monoclinic KReO₄ (#14); HSE06; calculated electronic band gap 5.9 eV
D019 Co₃Pt, (0001) surface; r2SCAN; workfunction 4.9 eV
orthorhombic YPt₂Si (#62), (100) surface; r2SCAN; workfunction 2.8 eV
hexagonal Co₃GaSn₂ (#191); PBEsol+DMFT at 600 K with a fixed double counting; magnetic-ion share of the DMFT DOS at the gap edge where that share is smaller (0 if gapless or if a wide band sets the gap) 0.00 %
trigonal Mn₅Co₆Ga (#164), (101̄1) surface; r2SCAN; surface energy per unit area 2.4 J m-2
sinoite (Si₂ON₂), (110) surface; r2SCAN+rVV10; surface energy per unit area 2.2 J m-2
monoclinic Bi₅Ir₂O₁₂ (#12); PBEsol; bulk modulus B 132 GPa
orthorhombic CaO₃ (#41); HSE06; calculated electronic band gap 4.7 eV
hexagonal Fe₃PbSi₂ (#191); r2SCAN; density ρ 7.91 g/cm^3; energy relative to the most stable decomposition products 275 meV atom⁻¹; cohesive energy per atom 4.29 eV/atom; D(EF) 0.47 per eV per atom
orthorhombic Co₂C (#58), (101) surface; r2SCAN; workfunction 4.7 eV
trigonal Ga₄Al₂O₉ (#165); r2SCAN; calculated electronic band gap 4.5 eV
cubic LiPdGa₂ (#225); r2SCAN+rVV10; atomic volume 14 Å³ per atom; vs experimental value: volume = 13.87 Å³/atom (diffraction)